formula  symmetry  case  method  remark  result  measured
La3BePS4  P-43m  (001)-plane biaxial strain: +2%  DFT-PBEsol  -  strain energy Es 5.530 meV/atom; average in-plane stress (tensile positive) 1.802 GPa  -
Fe-Pd-Ni compound Fe6PdNi  P4/mmm  (001)-plane biaxial strain: -3%  PET-OMat-S (machine-learned potential)  -  strain energy Es 2.365 meV/atom; average in-plane stress (tensile positive) -0.761 GPa  -
ZnGeCl6  -  sheet  PBE0@PBE  -  ionization energy 9.2 eV  -
frankdicksonite (BaF2)  -  +1.6% [111] uniaxial strain, lateral dimensions fixed  PBE+D3  -  theoretical band gap 6.6 eV  unstrained BaF2 (Fm-3m): band gap = 10.5 eV
Hf3ZrO8  Pmm2  +3% biaxial strain in the (010) plane, other dimensions held  r2SCAN+rVV10  doubtful  orientationally averaged effective hole mass (harmonic average) 1.359 m₀  -
copper zinc oxide (Cu3ZnO4)  Pm-3m  -  DFT-PBE  -  enthalpy of formation -0.6 eV/atom  -
HfSnO4  P-4m2  -  DFT-PBEsol  -  lowest ω_opt(Γ) (< 0 if imaginary) 28.27 cm^-1  -
Fe-Ga compound Fe2Ga  Cmmm  -  DFT-PBEsol  -  average volume per atom 12 Å3/atom  -
Ca2OF2  Cmmm  P = 4.5 GPa  DFT (LDA)  doubtful  orientationally averaged effective hole mass (harmonic average) 2.472 m₀  -
VIn2PO8  Amm2  (001)-plane biaxial strain: +2.4%  DFT-PBEsol  -  theoretical band gap 2.7 eV  -
cadmium telluride (CdTe)  -  (001)-plane biaxial strain: +1.5%  DFT-PBEsol  without LO-TO splitting  highest phonon wavenumber at q = 0 (without LO–TO splitting) 141 cm^-1  unstrained CdTe (F-43m): highest zone-centre phonon = 141 cm⁻¹ (Raman scattering)
ordered CuGa0.5Al0.5O2  P-3m1  under uniaxial strain of -1% in the [11-20] direction  DFT (LDA)  -  conduction-band effective mass 0.55 m₀  -
hafnium zirconium vanadium nitride (HfZrVN3)  P-3m1  -  DFT-PBE  -  electronic density of states near the Fermi level (within about 0.4 eV) 0.515 states/eV per atom; spin polarization P close to the Fermi level 19.37 %; largest atomic spin magnetic moment 0.668 μB  -
ordered Si0.5Sn0.5  P63mc  -  LAK  -  average volume per atom 28 Å3/atom  -
anti-K2NiF4-type Sr4Sb2O  -  -  r2SCAN+rVV10  -  orientationally averaged effective hole mass (harmonic average) 0.312 m₀  -
2H-InCuO2  P63/mmc  (0001)-plane biaxial strain: +1.2%  DFT-PBE  -  relative change in the (0001) interplanar spacing -0.733 %  -